With DFT (PBEsol), we obtain for tetragonal Cl4 Cs1 In1 (P42/nmc, tetragonal) (under 2 GPa) (remark: doubtful) a harmonic average of the effective mass of holes over crystal directions of 1.367 m₀.
Calculations on monoclinic Al2 In1 N4 Sc1 (P2/m, monoclinic) with LAK (remark: doubtful) yield a harmonic average of the effective mass of holes over crystal directions of 0.584 m₀.
Calculations on orthorhombic Ta2O5 (tantalum(V) oxide) (Pbam, orthorhombic) with mBJ (remark: doubtful) yield a harmonic average of the effective mass of holes over crystal directions of 5.438 m₀.
With DFT (PBEsol), we obtain for orthorhombic Mo1 O9 W2 (Cmmm, orthorhombic) (uniaxially strained by -2.4% along [010]) (remark: doubtful: the gap is so narrow that the bands may be inverted) a harmonic average of the effective mass of holes over crystal directions of 1.859 m₀.
With DFT (PBE), we obtain for triclinic La4 Lu1 O12 Sc3 (P-1, triclinic) a harmonic average of the effective mass of holes over crystal directions of 1.074 m₀.
With DFT (PBE), we obtain for WZ indium(III) phosphide a harmonic average of the effective mass of holes over crystal directions of 0.126 m₀, an arithmetic mean of the Voigt and Reuss shear moduli of 30.92 GPa, a VRH-averaged elastic modulus E of 79.04 GPa, an elastic tensor component C11 of 104.3 GPa and an elastic tensor component C12 of 42.21 GPa. Experiment gives InP (F-43m) a shear modulus of 33 GPa and a Young's modulus of 89 GPa. Experiment gives InP (P63mc) a hole mass of 0.25 m_e (nanostructure, in the basal plane, magneto-photoluminescence up to 29 T).
With PBE+D3(BJ), we obtain for trigonal Ga3 In1 S2 Se2 (P3m1, trigonal) (under 3 GPa) a harmonic average of the effective mass of holes over crystal directions of 0.268 m₀.
Calculations on monoclinic Ge3 S2 Se2 Sn1 (Pm, monoclinic) (+3% (001) biaxial strain) with PW91 yield a harmonic average of the effective mass of holes over crystal directions of 0.649 m₀.
Calculations on trigonal Al1 In1 N3 Y1 (P3m1, trigonal) (-1% (0001) biaxial strain) with WC yield a harmonic average of the effective mass of holes over crystal directions of 0.712 m₀.
Calculations on tetragonal Ge1 Hf2 O8 Si1 (I-4, tetragonal) with RPBE (remark: doubtful) yield a harmonic average of the effective mass of holes over crystal directions of 1.500 m₀.
Calculations on CaSrSn2O6 (Fm-3m) with r2SCAN meta-GGA (remark: doubtful) yield a harmonic average of the effective mass of holes over crystal directions of 1.030 m₀.
Calculations on orthorhombic Pb2ZrTiO6 (lead zirconate titanate 50/50) (Pmm2, orthorhombic) with PBEsol+U (remark: doubtful) yield a harmonic average of the effective mass of holes over crystal directions of 0.521 m₀.
Calculations on LuAlSi2O7 (C2/c) with DFT (PBEsol) (remark: doubtful) yield a harmonic average of the effective mass of holes over crystal directions of 2.156 m₀.
With SCAN, we obtain for trigonal La2 Lu1 O6 Y1 (P3m1, trigonal) (remark: doubtful) a harmonic average of the effective mass of holes over crystal directions of 1.293 m₀.
Calculations on BiSeBr (Pnma) with r²SCAN+D3(BJ) yield a harmonic average of the effective mass of holes over crystal directions of 0.882 m₀.
With DFT (PBEsol), we obtain for rhombohedral Cd1 Mg1 O6 Sn2 (R3, rhombohedral) (under 5 GPa) a harmonic average of the effective mass of holes over crystal directions of 2.134 m₀.
Calculations on monoclinic Al1 As6 Ga4 In1 (Cm, monoclinic) with DFT (PBEsol) yield a harmonic average of the effective mass of holes over crystal directions of 0.084 m₀.
Calculations on tetragonal gamma-lithium metaaluminate (-0.5% (001) biaxial strain) with DFT (PBEsol) yield a harmonic average of the effective mass of holes over crystal directions of 2.485 m₀, a strain energy of 0.332 meV atom⁻¹ and a half-trace of the in-plane stress tensor (compression negative) of -0.737 GPa.
Calculations on pyrite-type titania (Pa-3, cubic) (under 8 GPa) with optB88-vdW yield a harmonic average of the effective mass of holes over crystal directions of 0.750 m₀. Experimentally, TiO2 (anatase, I41/amd) at ambient pressure has a hole mass of 0.8 m_e.
Calculations on CdZnTe2 (R3m) (-1.2% biaxial strain in the (0001) plane) with revTPSS yield a harmonic average of the effective mass of holes over crystal directions of 0.191 m₀.
Calculations on monoclinic Mo3 S8 W1 (Cm, monoclinic) with vdW-DF-C09 yield a harmonic average of the effective mass of holes over crystal directions of 0.661 m₀.
Calculations on orthorhombic Cd1 S1 Se4 (Pmn21, orthorhombic) with PBE+D3(BJ) yield a harmonic average of the effective mass of holes over crystal directions of 0.394 m₀.
With DFT (PBE), we obtain for α-aluminum trifluoride (R-3c, rhombohedral) (remark: doubtful) a harmonic average of the effective mass of holes over crystal directions of 3.286 m₀.
Calculations on HfZr2TiO8 (C222) (-2% uniaxial strain along [100]) with DFT (PBEsol) (remark: doubtful) yield a harmonic average of the effective mass of holes over crystal directions of 3.055 m₀.
Calculations on orthorhombic Si2N2O (disilicon dinitride oxide) (Cmc21, orthorhombic) (biaxially strained by +1% in the (001) plane, cell otherwise fixed) with revPBE+D3(BJ) yield a harmonic average of the effective mass of holes over crystal directions of 2.712 m₀, a strain energy of 1.775 meV atom⁻¹ and a half-trace of the in-plane stress tensor (compression negative) of 2.707 GPa.
Calculations on orthorhombic Mo3 Se8 W1 (Imm2, orthorhombic) (+3.6% (010) biaxial strain) with PBE+D3(BJ) yield a harmonic average of the effective mass of holes over crystal directions of 0.732 m₀, a strain energy of 32.72 meV atom⁻¹ and a half-trace of the in-plane stress tensor (compression negative) of 7.077 GPa.
Calculations on monoclinic Al2 Ga1 In2 Sb5 (Cm, monoclinic) with SCAN yield a harmonic average of the effective mass of holes over crystal directions of 0.079 m₀.
Calculations on monoclinic Ge1 Rb2 Se3 (C2/m, monoclinic) (uniaxially strained by -2.4% along [001]) with DFT (PBEsol) yield a harmonic average of the effective mass of holes over crystal directions of 1.381 m₀, a strain energy of 1.654 meV atom⁻¹ and an axial stress under uniaxial loading (tensile positive) of -0.546 GPa.
With DFT (PBEsol), we obtain for rhombohedral Ge1 O6 Sn1 Zn2 (R3, rhombohedral) a harmonic average of the effective mass of holes over crystal directions of 2.706 m₀.
Calculations on cubic Hf1 O6 Pb1 Sr2 (Fm-3m, cubic) with DFT (PBE) (remark: doubtful) yield a harmonic average of the effective mass of holes over crystal directions of 1.213 m₀.
Calculations on MgCdSnGeO6 (R3) (+3% biaxial strain in the (0001) plane) with DFT (PBEsol) yield a harmonic average of the effective mass of holes over crystal directions of 1.992 m₀, a strain energy of 20.94 meV atom⁻¹ and a half-trace of the in-plane stress tensor (compression negative) of 10.05 GPa.
With r2SCAN meta-GGA, we obtain for tetragonal Ge1 N8 Si3 Zn4 (P-4, tetragonal) (+1.6% (110) biaxial strain) (remark: doubtful) a harmonic average of the effective mass of holes over crystal directions of 1.406 m₀.